Calculated properties

compound & symmetry & case & method & remark & result & measured \\
\hline
trigonal Al₆N₅P & #156 & - & PBE+D3 & - & density of states within about 0.4 eV of the Fermi level 0.072 states/eV per atom & - \\
orthorhombic MoReS₂Te₂ & #44 & - & WC & - & density of states within about 0.4 eV of the Fermi level 0.426 states/eV per atom & - \\
tetragonal CrNbS₂O₁₀ & #75 & - & DFT-PBE & doubtful & density of states within about 0.4 eV of the Fermi level 0.266 states/eV per atom; spin polarisation near the Fermi level 47.11 % & - \\
brownmillerite Sr₂Fe₂O₅ & #46 & without spin polarization & DFT (r2SCAN) & - & density of states within about 0.4 eV of the Fermi level 0.869 states/eV per atom & - \\
klockmannite CuSe & P63/mmc & - & DFT (LDA) & - & density of states within about 0.4 eV of the Fermi level 0.309 states/eV per atom & - \\
NbZrGe2O8 & P-4m2 & - & DFT-PBE & doubtful & density of states within about 0.4 eV of the Fermi level 0.172 states/eV per atom & - \\
monoclinic TiIrO₄ & #14 & uniaxially strained by -1.5% along [001] & PBEsol+U & - & density of states within about 0.4 eV of the Fermi level 0.372 states/eV per atom; energy relative to the unstrained cell 1.342 meV/atom; uniaxial stress, positive in tension -2.571 GPa & - \\
tetragonal W₂CrO₉ & #123 & - & DFT-PBE & - & density of states within about 0.4 eV of the Fermi level 0.350 states/eV per atom; largest spin moment on one atom 0.000 μB & - \\
Mn3C & Pnma & - & DFT (LDA) & doubtful & density of states within about 0.4 eV of the Fermi level 1.082 states/eV per atom & - \\
monoclinic ordered Hf₀.₅Zr₁.₅Cu & #10 & sheared by +3% between the [001] and [010] axes & vdW-DF-cx & - & density of states within about 0.4 eV of the Fermi level 0.663 states/eV per atom; energy relative to the unstrained cell 3.488 meV/atom; shear stress 2.044 GPa & - \\
ZrWSe4 & Pc & - & DFT (r2SCAN) & - & density of states within about 0.4 eV of the Fermi level 0.441 states/eV per atom & - \\
trigonal ordered Sn₀.₂₅Si₀.₇₅ & #156 & at a pressure of 1.5 GPa & DFT-PBEsol & - & density of states within about 0.4 eV of the Fermi level 0.176 states/eV per atom & - \\
Mo4GaSe8 & F-43m & +1.6% biaxial strain in the (001) plane, other dimensions held & DFT-PBEsol & doubtful & density of states within about 0.4 eV of the Fermi level 0.380 states/eV per atom & - \\
Ta₄AlC₃ MAX phase & - & biaxial ε∥ = -2.4%, (0001) plane & DFT (r2SCAN) & - & density of states within about 0.4 eV of the Fermi level 0.303 states/eV per atom; mean in-plane stress, positive in tension -13.13 GPa & - \\
orthorhombic TiTaNb₅Ru₇ & #38 & uniaxially strained by -2% along [100] & DFT-PBE & - & density of states within about 0.4 eV of the Fermi level 0.845 states/eV per atom; energy relative to the unstrained cell 5.998 meV/atom; uniaxial stress, positive in tension -5.990 GPa & - \\
monoclinic TiRuO₄ & #14 & - & DFT-PBE & - & density of states within about 0.4 eV of the Fermi level 0.637 states/eV per atom; spin polarisation near the Fermi level -16.74 %; largest spin moment on one atom 0.413 μB & - \\
monoclinic EuSrO₂ & #10 & uniaxially strained by +1.2% along [001] & DFT-PBE & - & density of states within about 0.4 eV of the Fermi level 0.542 states/eV per atom; spin polarisation near the Fermi level 81.63 %; largest spin moment on one atom 6.590 μB; energy relative to the unstrained cell 1.034 meV/atom; uniaxial stress, positive in tension 1.664 GPa & - \\
tetragonal FePt₃ & #123 & uniaxially strained by -0.8% along [001] & DFT-PBEsol & - & density of states within about 0.4 eV of the Fermi level 0.943 states/eV per atom; largest spin moment on one atom 3.223 μB; energy relative to the unstrained cell 0.591 meV/atom; uniaxial stress, positive in tension -1.571 GPa & unstrained FePt3 (phase not stated): ordered moment 3.3 μB (for Fe) \\
Mn3SnAs & R-3m & - & DFT (LDA) & not the ground state & density of states within about 0.4 eV of the Fermi level 0.934 states/eV per atom; largest spin moment on one atom 2.559 μB & - \\
orthorhombic ordered Si₁.₅Ge₀.₅C & #36 & at a pressure of 16 GPa & DFT-PBE & doubtful & density of states within about 0.4 eV of the Fermi level 0.208 states/eV per atom & - \\
β-Ag₂Te & #14 & +1.6% (010) biaxial strain, out-of-plane dimension fixed & DFT (r2SCAN) & doubtful & density of states within about 0.4 eV of the Fermi level 0.041 states/eV per atom & - \\
monoclinic Au₆In₄SnBi & #12 & - & DFT (r2SCAN) & - & density of states within about 0.4 eV of the Fermi level 0.375 states/eV per atom & - \\
hexagonal Zr₂Fe₃Ge & #194 & - & DFT-PBE & - & density of states within about 0.4 eV of the Fermi level 0.636 states/eV per atom; spin polarisation near the Fermi level -6.76 %; largest spin moment on one atom 1.766 μB & - \\
NiO & - & sheet & DFT-PBEsol & - & density of states within about 0.4 eV of the Fermi level 0.895 states/eV per atom; spin polarisation near the Fermi level -40.26 %; largest spin moment on one atom 0.828 μB & - \\
monoclinic TiNb₂TaO₈ & #6 & biaxial ε∥ = -1.6%, (010) plane & DFT-PBEsol & - & density of states within about 0.4 eV of the Fermi level 0.538 states/eV per atom; energy relative to the unstrained cell 6.733 meV/atom; mean in-plane stress, positive in tension -5.684 GPa & - \\
trigonal Sn₄Si₄C₅Ge₃ & #156 & at a pressure of 1.5 GPa & DFT (LDA) & - & density of states within about 0.4 eV of the Fermi level 0.158 states/eV per atom & - \\
MnP-type NiSi & - & - & DFT-PBE & - & density of states within about 0.4 eV of the Fermi level 0.291 states/eV per atom & - \\
monoclinic Ta₅Pt₃Si₈ & #6 & - & r2SCAN+rVV10 & - & density of states within about 0.4 eV of the Fermi level 0.357 states/eV per atom & - \\
rhombohedral Li₃Fe₃PdO₈ & #166 & - & DFT (LDA) & - & density of states within about 0.4 eV of the Fermi level 0.652 states/eV per atom; spin polarisation near the Fermi level -3.76 %; largest spin moment on one atom 3.719 μB & - \\
orthorhombic RuCoIrPtSi₈ & #25 & - & DFT-PBE & - & density of states within about 0.4 eV of the Fermi level 0.321 states/eV per atom & - \\
monoclinic Sr₄RuIrO₈ & #12 & biaxial ε∥ = -3%, (010) plane & DFT (r2SCAN) & - & density of states within about 0.4 eV of the Fermi level 0.301 states/eV per atom; spin polarisation near the Fermi level 6.62 % & - \\
CuMnSb & I-4m2 & -1% uniaxial strain along [110] & DFT-PBE & - & density of states within about 0.4 eV of the Fermi level 0.377 states/eV per atom; largest spin moment on one atom 3.940 μB; energy relative to the unstrained cell 0.274 meV/atom; uniaxial stress, positive in tension -0.503 GPa & CuMnSb (F-43m): ordered moment 3.9 μB (for Mn, at a low temperature, by neutron diffraction, on a powder and a single crystal) \\